First-principles data

Ba4InNbO8 (space group C2/m); MACE-MPA-0 (machine-learned potential) (remark: without LO-TO splitting); highest zone-center phonon: 684 cm⁻¹
MoSe2, sheet; r²SCAN; ionization energy: 5.6 eV
Ba3CdSb2O9 (space group P-3m1); SevenNet-0 (machine-learned potential); volume: 15 Å³ per atom
BeAu4O6 (space group R-3m); optB88-vdW (remark: doubtful: the gap is so narrow that the bands may be inverted); electron effective mass: 0.95 electron masses
Nb2WMoSe8 (space group Pmm2); PBE+D3(BJ); density of states within about 0.4 eV of the Fermi level: 0.477 states/eV per atom
Zn6SSe3Te2 (space group P3m1), P = 1.5 GPa; HSE06@PBE; calculated band gap: 1.2 eV
ZnMg3 (space group P63/mmc); PBEsol; density of states within about 0.2 eV of the Fermi level: 0.350 states/eV per atom
MgZn3O4 (space group I-42m), under biaxial strain of -1.2% in the (001) plane; PBE0@PBE; calculated band gap: 3.8 eV; vs experiment: Mg0.25Zn0.75O (alloy, wurtzite, P63mc): band gap 3.8 eV (film, 300 K, optical absorption)
Fe3NiB2 (space group Cmcm), +1% biaxial strain in the (001) plane; r²SCAN; longest distance from Fe to its first shell of neighbours: 2.754 Å; strain normal to the (001) plane: -0.900 %
Nb5P6 (space group P63/mcm); PBEsol; density: 5.989 g/cm³; mean distance to the nearest neighbour: 2.484 Å; lattice constant a: 6.008 Å; lattice constant c: 11.54 Å; mean distance from the P site to its 5 nearest neighbours: 2.503 Å
ZrNb2MoN4 (space group P2/m); PBEsol; density of states within about 0.2 eV of the Fermi level: 0.288 states/eV per atom
quicksilver (space group P6/mmm), uniaxial strain ε = -0.8% along [0001]; PBE+D3 (remark: doubtful); density of states within about 0.2 eV of the Fermi level: 0.155 states/eV per atom